DFT results

Calculations on PbSnSeTe in P2/m with LDA yield a calculated electronic band gap of 0.0 eV. With PBEsol+DMFT, we obtain for α-VIr a largest long-lived d-shell local moment in the paramagnetic state of 0.295 μ_B, a highest instantaneous on-site magnetic moment of the d electrons of 1.839 μ_B and a quasiparticle mass enhancement 1/Z of 1.336. Calculations on SrAuO2 in R-3m with PBEsol yield a volume of 19 Å³ per atom. Calculations on InGa2AsSb2 in P3m1 (-4.5% biaxial strain in the (10-10) plane, other dimensions held) with rSCAN yield an electronic density of states near the Fermi level (within about 0.2 eV) of 0.038 states/eV per atom. With r2SCAN+rVV10, we obtain for SrGe2Cl6 in C2/m a volume of 27 Å³ per atom. Calculations on CdZn3W4O16 in P2 with HSE06 yield a calculated E_g^dir of 4.461 eV. In experiments on SnO2 (P42/mnm), the volume is 11.92 Å³/atom (diffraction). With AM05, we obtain for rutile stannic oxide a volume of 12 Å³ per atom. Calculations on LiSr2NTe in P4/mmm with r2SCAN-L yield a volume of 24 Å³ per atom. With HSE06, we obtain for Ti2CoPtNi2Zn2 in C222 a compression modulus of 187 GPa. With r2SCAN, we obtain for rhombohedral LaAlO3 in R-3c (remark: without LO-TO splitting) an ω_max(Γ) of 768 cm-1. Calculations on SrAuGe3 in I4mm with PET-OMAD-S (machine-learned potential) yield a stiffness matrix element C44 of 28.88 GPa, a VRH Poisson's ratio of 0.349, a longitudinal sound speed in the polycrystalline material of 3.579 km/s, a shear sound speed (polycrystalline) of 1.725 km/s and a Debye temperature (elastic) of 208.5 K. With optPBE-vdW, we obtain for CoIn in Pm-3m a net spin moment of 0.2 μB per atom. Calculations on InGa3PBi3 in Pmm2 with vdW-DF3-opt1 yield an electronic density of states near the Fermi level (within about 0.2 eV) of 0.170 states/eV per atom. Calculations on YLu3O8 in Cm with HSE06 (remark: without LO-TO splitting) yield an ω_max(Γ) of 1002 cm-1. With MACE-MPA-0 (machine-learned potential), we obtain for RbBiSTe in R3m a volume of 35 Å³ per atom. Calculations on VTaO4 in I41md with MACE-MPA-0 (machine-learned potential) yield a volume of 12 Å³ per atom. Calculations on Zn6InSn in P-6m2 with PBEsol (remark: doubtful) yield an electronic density of states near the Fermi level (within about 0.2 eV) of 0.340 states/eV per atom. With r2SCAN+D3(BJ)-ATM, we obtain for Li2HgSiSe4 in I-42m a volume of 24 Å³ per atom. With PBEsol+DMFT, we obtain for SrTiIrGa in F-43m a largest long-lived d-shell local moment in the paramagnetic state of 0.000 μ_B and a highest instantaneous on-site magnetic moment of the d electrons of 1.677 μ_B. Calculations on PdMgSn in F-43m with r2SCAN+D3(BJ)-ATM yield an electronic density of states near the Fermi level (within about 0.2 eV) of 0.409 states/eV per atom and an average band velocity magnitude at E_F of 10.38 10⁵ m/s. Calculations on BeCd3Se2Te2 in Fmm2 with PBEsol (remark: doubtful) yield a static ε_r of 11. In the lab, BaO (NaCl type, Fm-3m) shows a smallest direct gap of 3.98 eV (single crystal, 2 K, direct gap at X point). Calculations on BaO in F-43m with DD-RSH-CAM yield a calculated E_g^dir of 6.286 eV. With PBEsol, we obtain for SrCa5Ga4As8 in C2 a compression modulus of 50 GPa. Calculations on MgZn5S3Se3 in P3m1 (+1.2% biaxial strain in the (0001) plane) with PBEsol yield an E_strain of 2.447 meV/atom and a mean in-plane stress σ_∥ (positive = tensile) of 1.508 GPa.